Computed values

DFT (PBEsol) run on wurtzite AlSb finished: volume per atom = 29.2 Å³/atom [experimental value: AlSb (F-43m): volume = 28.86 Å³/atom (diffraction)]
SevenNet-0 (machine-learned potential) run on NbMoN2 (P-6m2), ε_biax = -2% in the (0001) plane finished: volume per atom = 10.5 Å³/atom
SevenNet-0 (machine-learned potential) run on WMoN2 (Pmm2), +1.5% uniaxial deformation along [100] finished: volume per atom = 10.4 Å³/atom
DFT (PBEsol) run on AgCu3Co2Bi2 (R3m) finished: volume per atom = 16.3 Å³/atom
EAM (force field) run on TiCu (R-3m) (remark: doubtful: it relaxed to a cell whose proportions differ from the given one's by over 8%) finished: volume per atom = 15.0 Å³/atom [experimental value: TiCu (P4/mmm): volume = 14.08 Å³/atom (diffraction)]
DFT (PBE) run on HfTiO2S2 (Cmmm), at 16 GPa finished: volume per atom = 14.2 Å³/atom
PET-MAD-S 1.6 (machine-learned potential) run on YNbO4 (P2/c), ε_biax = +1.6% in the (001) plane finished: volume per atom = 12.5 Å³/atom [experimental value: unstrained YNbO4 (C2/c): volume = 12.36 Å³/atom (diffraction)]
DFT (PBEsol) run on Ge2SiC (R3m) finished: volume per atom = 15.6 Å³/atom